ordered Ag2AuTa0.5Nb0.5S4 [P-4m2, #115] was studied in HSE06, where its theoretical E_g (direct) equals 2.404 eV.
the sodium lithium silver carbide Na2LiAg3C6 [R32, #155] (uniaxial strain ε = +1.5% along [11-20]) was studied in LDA, where its theoretical E_g (direct) equals 2.328 eV.
Within r2SCAN+D3(BJ), KLaSi2O6 [Fm-3m, #225] is found to have a theoretical E_g (direct) of 3.882 eV.
Within AM05, ordered Mg0.5Cd0.5GeP2 [I-4, #82] is found to have a theoretical E_g (direct) of 1.313 eV.
Within PBE0@PBE, the lithium strontium arsenide LiSrAs [P-6m2, #187] is found to have a theoretical E_g (direct) of 2.227 eV.
the magnesium cadmium sulfide MgCd2S3 [Cmc21, #36] was studied in TASK, where its theoretical E_g (direct) equals 3.624 eV.
Within HSE06, Zn3TeS2 [I212121, #24] ((001) biaxial strain, ε = +3%) is found to have a theoretical E_g (direct) of 1.704 eV.
elpasolite-type Cs2AgInF6 was studied in GLLB-SC, where its theoretical E_g (direct) equals 5.338 eV.
rhombohedral aluminium carbide was studied in evGW0@r2SCAN, where its theoretical E_g (direct) equals 2.909 eV.
Within HSE06, LaZnAsO [R-3m, #166] is found to have a theoretical E_g (direct) of 1.778 eV. When LaZnAsO (tetragonal ZrCuSiAs-type, P4/nmm) is measured, the band gap is 1.5 eV (quoted from earlier work).
Within GW (G0W0 from r2SCAN), Sc2CuAgSn2S6 [Cm, #8] is found to have a theoretical E_g (direct) of 2.292 eV.
Within vdW-DF-cx, ordered AlP0.5As0.25Sb0.25 [Amm2, #38] ((001) biaxial strain, ε = +0.75%) is found to have a theoretical E_g (direct) of 0.634 eV.
Tl2BaCd2O4 [C2/m] was studied in PBEsol, where its theoretical E_g (direct) equals 1.232 eV.
SbS2 [C2/m, #12] ((001) biaxial strain, ε = -0.5%) was studied in DD-r2SCANH, where its theoretical E_g (direct) equals 1.288 eV.
Cs3Ag2Br [P4/mmm] was studied in PBEsol, where its theoretical E_g (direct) equals 0.852 eV.
HfSe2 (hafnium(IV) selenide) [Pnma, #62] was studied in HSE06, where its theoretical E_g (direct) equals 0.840 eV. Measurements on HfSe2 (1T, P-3m1) find a smallest direct gap of 2.02 eV (reflectivity).
Within LDA, ordered Ga0.4Al0.6P0.4As0.6 [R3m, #160] (in the In2Al3P2As3 lattice) is found to have a theoretical E_g (direct) of 0.869 eV.
defect zinc blende Si3P4 ((110) biaxial strain, ε = +0.75%) was studied in r²SCAN, where its theoretical E_g (direct) equals 0.705 eV.
Within HSE06, Hf2GePtS8 [C2/m] (on the lattice of Hf2SnPtS8) is found to have a theoretical E_g (direct) of 1.208 eV.
Within HSE06, t-hafnium dioxide is found to have a theoretical E_g (direct) of 6.412 eV. In experiments on HfO2 (monoclinic, P21/c), the smallest direct gap is 5.61 eV (powder, 300 K, diffuse reflectance).
the lithium cadmium lead oxide Li2CdPbO4 [I-42m, #121] was studied in GW (G0W0 from HSE06), where its theoretical E_g (direct) equals 2.691 eV.
Within PBEsol, BeCuP [F-43m] is found to have a theoretical E_g (direct) of 1.669 eV.
Within DD-RSH-CAM, ordered In0.25Ga0.5Al0.25Sb [P-42m, #111] is found to have a theoretical E_g (direct) of 0.712 eV.
Within B1WC, 4H-zinc(II) sulfide (uniaxial strain ε = -2.4% along [11-20]) is found to have a theoretical E_g (direct) of 3.177 eV. When unstrained ZnS (4H, P63mc) is measured, the band gap is 3.85 eV.